Calculated properties

Within PBEsol, Ga₆AlBN₄As₄ in P1, no. 1 (+3% biaxial strain in the (001) plane) is found to have a mean atomic volume of 16.0 Å^3/atom.
Within PBEsol, MgBeGe2P4 in I-4 (on the lattice of MgBeSi2P4) is found to have a VRH shear modulus G of 42.13 GPa, an isotropic Young's modulus in the Voigt–Reuss–Hill (VRH) scheme of 110.2 GPa, a C11 of 133.9 GPa, a C12 of 72.93 GPa and a C13 of 78.19 GPa.
Experiment gives unstrained Ba3SrNb2O9 (P63/mmc) a = 6.064, c = 15.38 Å (diffraction). Ba3SrNb2O9 in P63/mmc (+3% biaxial strain in the (0001) plane) was studied in r2SCAN, where its a-axis lattice constant equals 6.202 Å, its cell length c equals 15.46 Å, its density ρ equals 5.348 g/cm³, its mean distance to the closest neighbouring atom equals 2.173 Å, its shortest bond length from Nb to its first coordination sphere equals 1.883 Å and its longest Nb bond length in the first coordination shell equals 1.883 Å.
Ti₂RuSi₂ in P4/mbm, no. 127 (-2.4% uniaxial strain along [100]) was studied in PBEsol, where its mean atomic volume equals 14.2 Å^3/atom.
Within HSE06, Sr2CdZnO2S2 in P3m1 (on the lattice of Ba2CdZnO2S2) is found to have a calculated lowest direct band-gap energy E_dir of 2.905 eV.
When C4H5F3O3 (P-1) at ambient pressure is measured, the volume is 9.98 Å³/atom (100 K, diffraction). Within r²SCAN+D4, C₄H₅F₃O₃ in P-1, no. 2 (at 4.5 GPa) is found to have a mean atomic volume of 8.0 Å^3/atom.
SnTiCl₆ in Fm-3m, no. 225 was studied in rSCAN, where its mean atomic volume equals 33.8 Å^3/atom.
Nb₃CoNi₂Si₃ in P3m1, no. 156 was studied in MACE-MPA-0 (machine-learned potential), where its enthalpy of formation equals -0.15 eV atom⁻¹.
Within PBEsol, CaHfNb₂O₈ in I-4m2, no. 119 is found to have a me* of 0.80 m0.
Mg₂GdLi in I4/mmm, no. 139 was studied in PBEsol, where its compression modulus equals 31 GPa.
Within vdW-DF-cx, LaYIn₂O₆ in P4/mmm, no. 123 is found to have a calculated E_gap of 1.81 eV.
Within rev-vdW-DF2, ReNbS₄ in R3m, no. 160 is found to have an average DOS within approximately ±0.2 eV of the Fermi level of 0.677 states/eV per atom.